CuSnU (P63/mmc, no. 194)
functional: PBE
maximum on-site magnetic moment: 2.27 μB
saturation magnetisation μ_0M_s: 0.53 T
absolute spin polarisation at the Fermi level: 40 %
magnetic energy difference ΔE = E_other − E_FM (lowest-energy other order): 11 meV per magnetic atom

I2S6Se2 (C2/c, no. 15)
functional: r2SCAN, on the structure from r2SCAN+rVV10, of the electrons alone, at long wavelengths
r2SCAN refractive index: 2.429
r²SCAN-calculated refractive index anisotropy Δn: 1.232

CsMgSb (P4/nmm, no. 129)
functional: r2SCAN+rVV10
V/N: 35.7 A^3/atom

Li8SnSi (C2/m)
functional: r²SCAN
net magnetization: 0.00 μB/atom

NiO6VY2 (P21/c, no. 14)
functional: r²SCAN
formation energy from the elements: -3.02 eV/atom

AlAs2LiNa2 (Ibam, no. 72)
functional: r2SCAN+rVV10
V/N: 20.4 A^3/atom

F2HfO3Te (P-1, no. 2)
functional: DD-r2SCANH with spin-orbit coupling
computed energy gap: 6.43 eV

Cs2FeO5P (C2221, no. 20)
functional: r2SCAN+U
formation energy from the elements: -2.26 eV/atom

Be3P2 (P-4m2, no. 115)
functional: r²SCAN
mass density: 2.26 g/cc
E_hull (compound itself excluded from the hull): 7 meV/atom
atomisation energy per atom: 3.96 eV/atom
measured: Be3P2 (cubic, anti-Mn2O3 type, Ia-3): density 2.25 g/cm³ (298 K)

CaGeLi2O4 (I-42m, no. 121)
functional: HSE06
formation energy from the elements: -2.32 eV/atom

AlF6KRb2 (Fm-3m, no. 225)
functional: r²SCAN
centre of gravity of the occupied Rb p-orbital PDOS: -7.10 eV
F p-band minimum minus Rb p-band maximum: 4.22 eV

BeCsGdTe3 (Cmcm, no. 63)
functional: r2SCAN+rVV10
computed energy gap: 1.55 eV

FeLi3O4 (C2, no. 5)
functional: r2SCAN+U
computed minimum vertical gap between the valence and conduction bands: 0.61 eV

In2Mg2Se5 (P1, no. 1)
functional: r2SCAN+rVV10
mass density: 4.47 g/cc
atomisation energy per atom: 3.50 eV/atom

GeMoSi (P4/mmm, no. 123), without spin polarization
functional: r²SCAN
formation energy from the elements: -0.27 eV/atom

YHfC2 (R-3m)
functional: PBE
formation energy from the elements: -0.45 eV/atom

F3La (P63/m, no. 176)
functional: r²SCAN
mass density: 4.93 g/cc
atomisation energy per atom: 6.10 eV/atom
measured: F3La (P-3c1): cohesive energy 6.13 eV per atom (heats of formation); F3La (phase not stated): density 5.981 g/cm³ (single crystal, 111 K)

LiLu2O6Sb (P21/c, no. 14)
functional: the Bethe-Salpeter equation (on r2SCAN's bands)
BSE binding energy of the lowest singlet exciton: 0.585 eV
energy offset ΔE of the lowest optically bright exciton from the lowest singlet state: 363 meV
total oscillator strength of the lowest bright exciton: 1.01 per nm³
f_osc (first bright exciton, optimal polarization): 3.0 per nm³
singlet–triplet exchange splitting of the lowest exciton: 170.2 meV

MnNaO7P2 (P1, no. 1)
functional: r2SCAN+U
V/N: 11.1 A^3/atom
measured: MnNaO7P2 (P-1): volume 12.18 Å³/atom (diffraction)

B4HfTa (P6/mmm, no. 191)
functional: r²SCAN
computed energy gap: 0.00 eV

Fe8Ta4Y (P6/mmm, no. 191)
functional: r²SCAN
formation energy from the elements: -0.05 eV/atom

Ni3Ta2 (P4/mmm, no. 123)
functional: r²SCAN
mass density: 13.29 g/cc
E_hull (compound itself excluded from the hull): 23 meV/atom
atomisation energy per atom: 6.26 eV/atom
N(E_F): 0.44 per eV per atom

Be5MgN4 (P2/m, no. 10)
functional: PBE
V/N: 7.3 A^3/atom

Cl6Cs2RbV (P-1, no. 2)
functional: r2SCAN+U
computed minimum vertical gap between the valence and conduction bands: 1.69 eV